Computed values

We ran optB88-vdW on lutetium orthotantalate (P-4m2) (P = 3 GPa) and found that its volume is 11.0 Å^3/atom. In the lab, LuTaO4 (P2/c) at ambient pressure shows a volume of 11.92 Å³/atom (diffraction).
We ran LDA on ordered Ga0.2Al0.8As (R3m) and found that its calculated direct gap E_g,dir is 1.306 eV.
When ordered Ta0.5Nb0.5C (Pmm2) (in the TaNbN2 lattice) is calculated with PET-OMat-S (machine-learned potential), the lowest optical phonon frequency at Γ (imaginary shown as negative) is 117.8 cm-1.
We ran PBEsol on WC-type vanadium(IV) carbide and found that its volume is 9.1 Å^3/atom. Experiment gives VC (Fm-3m) a volume of 9.14 Å³/atom (diffraction).
We ran vdW-DF-cx on BaHgAsF (P4/nmm) and found that its formation energy is -1.97 eV per atom.
We ran GW (G₀W₀@PBE) on NaCaP (P-62m) and found that its calculated direct gap E_g,dir is 2.300 eV.
When ordered Sc0.5Ga0.5N (P3m1) is calculated with MACE-MPA-0 (machine-learned potential) (remark: without LO-TO splitting), the highest optical phonon frequency at Γ is 509 cm-1.
We ran PBE+D3(BJ) on 1T-stannic selenide (+2.4% biaxial strain parallel to (0001)) (remark: without LO-TO splitting) and found that its highest optical phonon frequency at Γ is 228 cm-1.
We ran PET-MAD-S 1.6 (machine-learned potential) on ZrCd3 (Pm-3m) and found that its volume is 21.1 Å^3/atom. Experiment gives ZrCd3 (P4/mmm) a volume of 20.99 Å³/atom (diffraction).
When hexagonal close-packed aluminium (initial structure: hcp) is calculated with PBE, the polycrystalline transverse sound velocity is 2.863 km/s and the elastic Debye temperature θ_D is 377.3 K. Experiment gives Al (Fm-3m) a transverse speed of sound of 3.04 km/s (298 K). Experiment gives Al (fcc, Fm-3m) a Debye temperature of 394 K (mean value).
We ran LDA on Al4P2AsSb (P-42m) and found that its polycrystalline transverse sound velocity is 3.540 km/s and its elastic Debye temperature θ_D is 415.1 K.
When nickel is calculated with PET-OMat-S (machine-learned potential), the G_H is 93.12 GPa, the Hill-averaged Young's modulus is 242.9 GPa, the c11 is 283.6 GPa, the c12 is 168.2 GPa, the c44 is 128.4 GPa and the VRH Poisson's ratio is 0.304. In experiments on it, the shear modulus is 80 GPa, the Young's modulus is 207 GPa, the C11 is 250 GPa (298 K), the C12 is 150.8 GPa (fcc, 0 K), the C44 is 125 GPa (single crystal, 300 K) and the Poisson's ratio is 0.3 (fcc).